Calculated properties

At the revTPSS level, a sheet of GeSb2STe3 shows a calculated widest band gap in the vicinity of the Fermi level of 0.230 eV and a calculated energy gap between occupied and unoccupied states of 0.230 eV. According to PBE, the point defect Sᵢ× in Mg₆SeSTe₄ (space group No. 12) (36-atom cell) has a calculated widest band gap in the vicinity of the Fermi level of 0.783 eV and a calculated energy gap between occupied and unoccupied states of 0.783 eV. According to HSE06@PBE, the neutral S self-interstitial (S$_\text{i}$) in PbCdSSe (space group R3m, No. 160) (28-atom cell) has a calculated widest band gap in the vicinity of the Fermi level of 1.240 eV and a calculated energy gap between occupied and unoccupied states of 1.240 eV. At the PBE0@PBE level, Al replacing B (Al$_\text{B}$) in w-BN (1 in 24) shows a calculated widest band gap in the vicinity of the Fermi level of 7.239 eV and a calculated energy gap between occupied and unoccupied states of 7.239 eV. In experiments on undoped BN (phase not stated), the band gap is 6.4 eV (300 K, indirect). At the AM05 level, B$_{2}$Al$_{3}$P$_{4}$As (space group R3m, No. 160) shows a calculated widest band gap in the vicinity of the Fermi level of 0.438 eV and a calculated energy gap between occupied and unoccupied states of 0.438 eV. According to r2SCAN, MgZnO$_{2}$ (space group P3m1, No. 156) has a calculated widest band gap in the vicinity of the Fermi level of 1.925 eV and a calculated energy gap between occupied and unoccupied states of 1.925 eV. Experiment gives Mg0.5Zn0.5O (alloy) a band gap of 4.5 eV (film, metastable solid solution). According to WC, a neutral missing O atom (V$_\text{O}$) (next to 3 Si) in SnSi$_{3}$O$_{8}$ (space group Cmmm, No. 65) (24-atom cell) has a calculated widest band gap in the vicinity of the Fermi level of 2.212 eV and a calculated energy gap between occupied and unoccupied states of 2.212 eV. At the PBE level, neutral interstitial Li (Li$_\text{i}$) in ZrTi$_{3}$O$_{8}$ (space group Cm, No. 8) (36-atom cell) shows a calculated widest band gap in the vicinity of the Fermi level of 2.602 eV and a calculated energy gap between occupied and unoccupied states of 0.000 eV. At the revPBE level, Cu substituting for Ni in RbNiCl3 (space group P63/mmc) (1 in 6) shows a calculated widest band gap in the vicinity of the Fermi level of 0.896 eV and a calculated energy gap between occupied and unoccupied states of 0.080 eV. According to HSE06, ZnCr$_{2}$O$_{2}$Se$_{2}$ (space group Cm, No. 8) has a calculated widest band gap in the vicinity of the Fermi level of 1.445 eV, a calculated energy gap between occupied and unoccupied states of 1.445 eV and a maximum atom-resolved spin moment of 2.648 Bohr magnetons. At the HSE06 level, a neutral missing Sb atom (V$_\text{Sb}$) (site 1 of 2) in GeSb$_{2}$S$_{2}$Te$_{2}$ (space group R3m, No. 160) (28-atom cell) shows a calculated widest band gap in the vicinity of the Fermi level of 0.832 eV and a calculated energy gap between occupied and unoccupied states of 0.000 eV. At the PBE level, the neutral Zr self-interstitial (Zr$_\text{i}$) in m-ZrO$_{2}$ (24-atom cell) shows a calculated widest band gap in the vicinity of the Fermi level of 2.518 eV and a calculated energy gap between occupied and unoccupied states of 0.626 eV. Experimentally, undoped ZrO2 (P21/c) has a band gap of 5.5 eV.